Within PBE+D4, ordered InTe0.25Se0.25S0.5 (R3m, #160) is found to have a mean atomic volume of 29 Å³/atom. Zr6Co7Al16 (Fm-3m) was studied in EAM (force field), where its mean atomic volume equals 16 Å³/atom. Within DFT-PBE, TaMoN2 (P-6m2, #187) (under an applied pressure of 4 GPa) is found to have a mean atomic volume of 10 Å³/atom. ordered HgS0.25Se0.5Te0.25 (P3m1, #156) was studied in DFT-r2SCAN, where its mean atomic volume equals 30 Å³/atom. Within DFT-PBEsol, Sn5Zn2O7 (C2/m, #12) is found to have a mean atomic volume of 16 Å³/atom. ordered Rb0.5K0.5Cl (P4/mmm, #123) (uniaxial strain ε = +1.5% along [100]) was studied in PBE+D3(BJ), where its mean atomic volume equals 34 Å³/atom. Ag4CuAl5 (P-6m2, #187) (under an applied pressure of 1.5 GPa) was studied in EAM (force field) (remark: doubtful: it relaxed to a cell whose proportions differ from the given one's by over 8%), where its mean atomic volume equals 16 Å³/atom. Within DFT-PBEsol, CaMgS2 (R-3m) is found to have a mean atomic volume of 20 Å³/atom. Within DFT-PBEsol, molybdenum mononitride (P6_3/mmc, #194) ((0001)-plane biaxial strain: -1.6%) is found to have a mean atomic volume of 10 Å³/atom. As measured, unstrained MoN (P63mc) has a volume of 10.01 Å³/atom (diffraction). tantalum(V) oxide (Pmmn, #59) ((001)-plane biaxial strain: -1%) was studied in DFT-PBE, where its mean atomic volume equals 14 Å³/atom. In experiments on unstrained Ta2O5 (Pmmm), the volume is 12.73 Å³/atom (diffraction). Within DFT-r2SCAN, Cs6O2ICl (P-6m2) is found to have a mean atomic volume of 39 Å³/atom. Mo5Ge3 (P6_3/mcm, #193) was studied in DFT-PBE, where its mean atomic volume equals 15 Å³/atom. ordered Mg0.25Cd0.5Zn0.25S (P3m1, #156) ((0001)-plane biaxial strain: +0.5%) was studied in DFT-PBEsol, where its mean atomic volume equals 23 Å³/atom. ordered Cd0.8Hg0.2Te (Imm2, #44) (uniaxial strain ε = +1.5% along [100]) was studied in DFT-r2SCAN, where its mean atomic volume equals 35 Å³/atom. Within DFT-PBEsol, LiPb2ReO6 (Fm-3m, #225) is found to have a mean atomic volume of 12 Å³/atom. zinc-blende copper monobromide was studied in DFT-PBEsol, where its mean atomic volume equals 22 Å³/atom. Experiment gives it a volume of 23.03 Å³/atom (diffraction). AuMnSi (F-43m, #216) was studied in DFT-PBE, where its mean atomic volume equals 18 Å³/atom. Sc2O2Te (I4/mmm, #139) was studied in DFT-PBE, where its mean atomic volume equals 16 Å³/atom. Within DFT-PBE, zirconium(IV) silicate (Amm2, #38) is found to have a mean atomic volume of 24 Å³/atom. Experimentally, ZrSiO4 (I41/amd) has a volume of 10.97 Å³/atom (diffraction). Within PET-OMat-S (machine-learned potential), Li2TaPO6 (P4/m) is found to have a mean atomic volume of 10 Å³/atom. Within DFT-PBEsol, ordered Ge0.5Si2Sn0.5C2 (Imm2, #44) ((001)-plane biaxial strain: +3%) is found to have a mean atomic volume of 13 Å³/atom. Within DFT-PBEsol, damiaoite (PtIn2) (under an applied pressure of 4 GPa) is found to have a mean atomic volume of 21 Å³/atom. In the lab, PtIn2 (Fm-3m) at ambient pressure shows a volume of 21.48 Å³/atom (diffraction). Within MACE-MPA-0 (machine-learned potential), CdGeO3 (R-3c) is found to have a mean atomic volume of 11 Å³/atom. As measured, CdGeO3 (C2/c) has a volume of 13.41 Å³/atom (diffraction). ordered Hf0.5Ti0.5O2 (P2_1, #4) ((001)-plane biaxial strain: +0.8%) was studied in DFT-PBEsol, where its mean atomic volume equals 11 Å³/atom.